Simulation summary

1. Tl2LiTiCl6 (space group P-3m1, No. 164): r2SCAN formation energy -1.7 eV per atom
2. SbPTe3 (space group C2/m, No. 12): MS0 (remark: doubtful: it includes the strain energy of another functional's geometry) formation energy 0.1 eV per atom
3. Sc5IrIn4 (space group P4/mmm): LAK (remark: doubtful: it includes the strain energy of another functional's geometry) formation energy -0.6 eV per atom
4. monoclinic Cu2GeS3 (space group Cc, No. 9): HSE06 (remark: doubtful: it includes the strain energy of another functional's geometry) formation energy -0.4 eV per atom; vs experiment: formation enthalpy -213.7 kJ/mol (298 K, EMF with Cu4RbCl3I2 solid electrolyte)
5. Ti3AlN2 (space group P6_3/mmc, No. 194): HSE06 formation energy -1.5 eV per atom
6. CoNi3Ge2Si2 (space group Pm, No. 6): r2SCAN formation energy -0.3 eV per atom
7. Ba2SnBi2 (space group Cmc21): PBEsol formation energy -0.7 eV per atom
8. In4Bi (space group P-3m1, No. 164): PBEsol formation energy 0.0 eV per atom